Calculated properties

crystal	symmetry	system	theory	remark	result	measured
CsKNa₂Te₂	#99	neutral vacant Na site, 24-atom supercell	WC	-	calculated widest gap near the Fermi level 1.844 eV; calculated gap between filled and empty levels 0.000 eV	-
AgBiCr₂O₈	#82	vanadium-on-Cr substitution (site 1 of 2), 1 out of 8	GGA-PBEsol	-	calculated widest gap near the Fermi level 1.345 eV; calculated gap between filled and empty levels 0.000 eV	-
Mn2VPO7	Cm	Zn substituting for Mn, 1 in 8	r2SCAN+rVV10	-	calculated widest gap near the Fermi level 0.868 eV; calculated gap between filled and empty levels 0.868 eV	-
CaV₂O₅	#59	N-on-O substitution (next to 1 V), 1 out of 20	HSE	not the ground state	calculated widest gap near the Fermi level 2.910 eV; calculated gap between filled and empty levels 2.910 eV; net spin moment of the cell 7 μB; largest spin moment on one atom 0.777 μB	-
KLiMnCl₆	#149	neutral O in an interstitial position, 27-atom supercell	DSH	doubtful	calculated widest gap near the Fermi level 2.294 eV	-
In6P2AsSb3	Pmm2	neutral As-on-P antisite (site 2 of 2), 24-atom cell	HSE	-	calculated widest gap near the Fermi level 0.310 eV; calculated gap between filled and empty levels 0.310 eV	-
ScInS₂	#194	-	vdW-DF3-opt1	-	calculated widest gap near the Fermi level 0.464 eV; calculated gap between filled and empty levels 0.464 eV	-
Ga₈Te₃SeS₄	#1	neutral native Se interstitial, 32-atom supercell	r2SCAN+D3(BJ)	-	calculated widest gap near the Fermi level 0.988 eV; calculated gap between filled and empty levels 0.988 eV	-
CdIn₂SeTe₃	#1	-	optB88-vdW	-	calculated widest gap near the Fermi level 0.831 eV; calculated gap between filled and empty levels 0.831 eV	-
half-Heusler TiPtGe	#216	Te-on-Ge substitution, x_Te = 12.5%	HSE	doubtful: the moment doesn't fit the electron count, so bands are partly filled on this k-mesh	calculated widest gap near the Fermi level 1.302 eV; calculated gap between filled and empty levels 0.000 eV; net spin moment of the cell 1.002 μB; largest spin moment on one atom 0.125 μB	-
MgSnPAs	I212121	-	HISS	-	calculated widest gap near the Fermi level 2.156 eV; calculated gap between filled and empty levels 2.156 eV	-
ScGaAlN₃	#36	-	HSE	-	calculated widest gap near the Fermi level 4.222 eV; calculated gap between filled and empty levels 4.222 eV	-
SrGa₂Te₄	#66	-	SG4	-	calculated widest gap near the Fermi level 0.491 eV; calculated gap between filled and empty levels 0.491 eV	SrGa2Te4 (I4/mcm): band gap = 0.93 eV (powder, 295 K, diffuse reflectance)
InGaPAs	#115	Se-on-P substitution (next to 4 In), 1 out of 8	HSE	-	calculated widest gap near the Fermi level 1.011 eV; calculated gap between filled and empty levels 0.000 eV	-
SrSnO₃	#74	C-on-O substitution (3-fold site), 1 out of 18	PBE0	-	calculated widest gap near the Fermi level 3.377 eV; calculated gap between filled and empty levels 3.377 eV; net spin moment of the cell 2 μB; largest spin moment on one atom 0.833 μB	SrSnO3 (Pnma): optical gap = 3.88 eV (298 K, direct allowed transition, undoped, UV-visible absorption)
HfSnS3Se	P3m1	P substituting for S (site 4 of 6), 1 in 18	r²SCAN	-	calculated widest gap near the Fermi level 0.579 eV; calculated gap between filled and empty levels 0.382 eV	-
Ba₂TiSnO₆	#225	neutral H in an interstitial position, 40-atom supercell	r²SCAN	-	calculated widest gap near the Fermi level 3.279 eV; calculated gap between filled and empty levels 0.000 eV	-
γ-WO₃	-	-	HSE	-	calculated widest gap near the Fermi level 2.920 eV; calculated gap between filled and empty levels 2.920 eV	band gap = 2.7 eV (indirect)
Mg₂Zn₂STe₃	#6	neutral vacant Te site (site 2 of 3), 32-atom supercell	DD-PBE0	-	calculated widest gap near the Fermi level 2.560 eV; calculated gap between filled and empty levels 2.560 eV	-
InGa₆As₇	#119	neutral In antisite on the Ga site (site 3 of 3), 28-atom supercell	HSE	-	calculated widest gap near the Fermi level 1.142 eV; calculated gap between filled and empty levels 1.142 eV	-
In3Al5P6As2	Pm	Hg substituting for In (site 2 of 3), 1 in 6	HSE	-	calculated widest gap near the Fermi level 1.620 eV; calculated gap between filled and empty levels 0.000 eV	-
Cd₂SnS₂Se	#156	Cl-on-Se substitution, 1 out of 4	HSE	-	calculated widest gap near the Fermi level 0.651 eV; calculated gap between filled and empty levels 0.000 eV	-
LaCN₂F	#63	-	HSE	-	calculated widest gap near the Fermi level 3.973 eV; calculated gap between filled and empty levels 3.973 eV	-
Sr₄SSe₃	#13	Te-on-Se substitution (site 3 of 3), 1 out of 12	DD-r2SCANH	-	calculated widest gap near the Fermi level 3.807 eV; calculated gap between filled and empty levels 3.807 eV	-